| Crystal | Space group | Case | measured | Method | Remark | Result |
|---|---|---|---|---|---|---|
| Ca1 Se4 Zn3 | Amm2 | - | - | PBEsol+D3 | - | calculated min. direct gap 1.189 eV |
| Co1 P1 W1 | Pnma | +3% shear, axes [100] and [010] | - | revPBE | doubtful: the average over energy may be far from the value at the Fermi level itself, and can even change the other way | DOS within ~0.4 eV of E_F 0.641 states/eV per atom |
| Al1 S4 V1 | Cmmm | - | - | DFT-PBEsol | - | enthalpy of formation -0.75 eV per atom |
| Cd1 Mn5 Se1 | P4/mmm | - | - | PET-OMat-S (machine-learned potential) | - | volume per atom 16.1 A^3/atom |
| rutile MoO2 | - | - | volume = 11.02 Å³/atom (diffraction) | DFT-PBEsol | - | volume per atom 11.3 A^3/atom |
| Al1 As1 Fe1 N1 | P3m1 | - | - | hybrid DFT (HSE06) | not the ground state | calculated bandgap energy 0.00 eV |
| Cs1 K1 Mg1 Te2 | P-4m2 | - | - | PBEsol+SOC | - | electron effective mass 0.24 m_0 |
| Ca1 O2 Zn1 | R3m | R3m ordered phase, 38% dissimilar pairs | - | r²SCAN+D3(BJ)-ATM | - | ΔE relative to the R-3m ordered structure (25% unlike pairs) -5.282 meV atom⁻¹ |
| O4 Ti1 V1 | Pc | +2.25% equibiaxial strain in (001) | - | DFT-PBE | - | magnetic moment per atom 0.17 μB/atom |
| CuPt-ordered GaAlAs2 | R3m | +1.5% uniaxial strain along [0001], other dimensions held | - | PBEsol0 | doubtful: the k-mesh, or the interpolation on it, may be too coarse | calculated bandgap energy 2.20 eV |
| alpha-quartz SiO2 | P3221 | +3% uniaxial strain along [1-100] | - | DFT (r2SCAN) | - | lowest ω_opt(Γ) (< 0 if imaginary) 115.1 cm-1 |
| ordered Si0.5Ge0.5 | Pm | - | - | DFT-PBEsol | - | volume per atom 21.3 A^3/atom |
| Bi2 Se3 | Pnma | -2% equibiaxial strain in (100) | unstrained Bi2 Se3 (R-3m): hole mass = 0.12 m_e | PBE+D3(BJ) | - | hole eff. mass (directional harmonic avg.) 0.300 m_0; elastic strain energy 5.732 meV atom⁻¹; mean biaxial stress (tension positive) -1.694 GPa |
| ordered Ta0.25Nb0.75O2 | P2/m | - | - | PW91 | doubtful: it includes the strain energy of another functional's geometry | enthalpy of formation -2.55 eV per atom |
| O2 Pb1 Sn1 | - | two-dimensional structure, uniaxially strained by +1.5% along a shortest lattice vector, transverse dimensions unchanged | - | DFT (r2SCAN) | doubtful | E_vac − E_CBM 3.15 eV |
| Ge5 Mn3 O14 Rb2 | P1 | - | - | PBE+U | - | magnetic moment per atom 0.21 μB/atom |